DFT results

Crystal & Symmetry & System & Functional & Remark & Theoretical energy band gap [eV] & experiment \\
\hline
cubic BaZrO$_{3}$ & - & - & GLLB-SC & - & 6.13 & band gap = 4.97 eV (powder, 295 K, diffuse reflectance) \\
PbSnSe$_{2}$ & R$\bar{3}$m, rhombohedral & fixed PbSnS$_{2}$ cell & HSE06 hybrid DFT & doubtful: the step to a band edge, which was taken from another method's bands, may not hold here & 0.00 & - \\
tetragonal perovskite SrRuO$_{3}$ & I4/mcm, tetragonal & uniaxial [110] strain of +1% & DFT-LDA & - & 0.00 & unstrained SrRuO3 (phase not stated): band gap = 0 eV (metallic, no gap) \\
L12 Cu$_{3}$Ag & Pm$\bar{3}$m, cubic & +2% biaxial (001) strain at constant perpendicular cell length & AM05 & - & 0.00 & - \\
ordered W$_{0.5}$Mo$_{0.5}$SeTe & P3m1, trigonal & - & PBE+D3(BJ) & - & 0.42 & - \\
Si$_{2}$CO$_{6}$ & C2, monoclinic & -1.5% biaxial (001) strain at constant perpendicular cell length & PBE0@PBE & - & 9.36 & - \\
Ga$_{4}$NPAs$_{2}$ & P$\bar{4}$2m, tetragonal & Imm2 atomic arrangement with 100% mixed pairs & DFT (PBEsol) & - & 0.00 & - \\
ordered PbZr$_{0.5}$Ti$_{0.5}$O$_{3}$ & P4/mmm, tetragonal & - & mBJ & - & 2.31 & - \\
CsCl-type TlI & Pm$\bar{3}$m, cubic & - & HSE06@PBE & - & 2.39 & TlI (Cmcm): band gap = 2.8 eV \\
wurtzite InN & - & - & HSE06 hybrid DFT & - & 0.56 & band gap = 0.69 eV (wurtzite, 0 K) \\
beta-Ge$_{3}$N$_{4}$ & - & uniaxial [0001] strain of -2% & HSE06@PBE & - & 3.33 & - \\
rock-salt NaBr & - & - & r²SCAN+SOC & - & 4.86 & band gap = 7.7 eV (single crystal) \\